- C3N in No. 166: r2SCAN+rVV10 crystal density 2.52 g/cm³, cohesive energy 6.77 eV per atom, Fermi-level density of states 0.054 per eV per atom
- CuAl2PN4 in No. 121: HSEsol net magnetic moment μ 0.0 μB/atom
- YRu in Pm-3m, (110) surface: r2SCAN meta-GGA surface energy per unit area 1.7 J m-2
- TlSbF6 in R-3: PBE0 computed band gap 7.0 eV
- Gd2PuO6 in Immm: r2SCAN meta-GGA mean atomic volume 13 Å³/atom
- CsAgC2 in P42/mmc: r2SCAN+rVV10 mean atomic volume 29 Å³/atom
- (POCl3)(Cl2) in No. 11: r2SCAN+D4 crystal density 1.96 g/cm³, energy above the convex hull of competing phases 36 meV atom⁻¹
- Rb2AgAuI6 in No. 4: r2SCAN+rVV10 net magnetic moment μ 0.0 μB/atom
- Cs3Fe2Ti2O8 in No. 81: DFT (PBE) max. atomic moment 3.32 μ_B, magnetisation μ0M 0.00 T, magnitude of the spin polarisation of the Fermi-level density of states 0.0 %, magnetic energy difference ΔE = E_other − EFM (lowest-energy other order) -4 meV per magnetic atom
- magnesium indium selenide (MgIn2Se4) in No. 12: r2SCAN+rVV10 ΔHf -0.9 eV per atom
- Fr3MnO4 in P21/m: r2SCAN+U max. atomic moment 1.56 μ_B, magnetisation μ0M 0.00 T, magnetic energy difference ΔE = E_other − EFM (lowest-energy other order) -1 meV per magnetic atom
- perovskite Sc3AlN: r2SCAN meta-GGA computed band gap 0.0 eV
- Bi3O3SF in P4/nmm: HSE06 hybrid DFT computed smallest direct band-gap energy Eg,dir 2.40 eV
- potassium tetraoxorhenate(VII) (KReO4) in No. 141: r2SCAN+rVV10 mean atomic volume 19 Å³/atom [observed: KReO4 (I41): volume = 16.84 Å³/atom (diffraction)]
- FePd5Si in No. 123: r2SCAN meta-GGA ΔHf -0.4 eV per atom
- Cr4Ge3F24 in No. 148: r2SCAN+U+rVV10 ΔHf -2.8 eV per atom